Calculated properties

Compound; Symmetry; Case; Method; Remark; Result; experiment
EuLaZnIn; Imm2; -; HSE12s; -; total magnetic moment per atom 1.8 μ_B/atom; -
stannite Cu2ZnSiS4; -; -; DFT (PBEsol); -; ΔE_f -0.6 eV atom⁻¹; -
GeSi3C6; Cm; at 15 GPa; PET-OMAD-S (machine-learned potential); without LO-TO splitting; highest Γ-point phonon frequency 1104 cm^-1; -
Sb2SnSe5; P1; -; rVV10; without LO-TO splitting; highest Γ-point phonon frequency 224 cm^-1; -
Ag3O2; R-3m; -; DFT (PBEsol); -; cell volume per atom 16 Å^3/atom; -
half-Heusler TiPtGe; F-43m; external pressure of 15 GPa; HSE12s; -; theoretical E_g^dir 2.779 eV; -
baddeleyite (ZrO2); -; -; DD-r2SCANH; -; theoretical bandgap energy 6.0 eV; band gap 5.5 eV
ordered W0.75Mo0.25STe; P3m1; (0001) biaxial strain, ε = -3%; r2SCAN+D3(BJ); -; min. optical phonon freq. at Γ (imag. as negative) 16.28 cm^-1; -
K2LaYTe4; P2/m; -; DFT (PBEsol); -; "S-wave velocity of the polycrystalline material 1.883 km/s; Debye temperature from elastic constants 188.6 K"; -
Sc3Ni2Zn; P4/mmm; +2.4% biaxial strain in the (100) plane; hybrid DFT (HSE06); -; cell volume per atom 17 Å^3/atom; -
ordered Al0.25In0.75P0.5As0.25Sb0.25; P1; uniaxial strain ε = +2% along [010]; MACE-MPA-0+D3(BJ) (machine-learned potential); without LO-TO splitting; highest Γ-point phonon frequency 413 cm^-1; -
Mo2IrNiCu2Al2; P-4m2; -; DFT (PBEsol); -; ΔE_f -0.1 eV atom⁻¹; -
LiVOsGe; F-43m; keeping the LiVOsSi lattice; MS-PBEl; -; theoretical bandgap energy 0.4 eV; -
LiAuP2; C2/m; -; PET-MAD-S 1.6 (machine-learned potential); -; cell volume per atom 19 Å^3/atom; -
Cu2As; Immm; -; DFT (LDA); -; cell volume per atom 14 Å^3/atom; Cu2As (P4/nmm): volume 14.21 Å³/atom (diffraction)
AlB2P3; P3m1; uniaxial strain ε = +1.5% along [0001]; HSEsol; -; theoretical bandgap energy 0.6 eV; -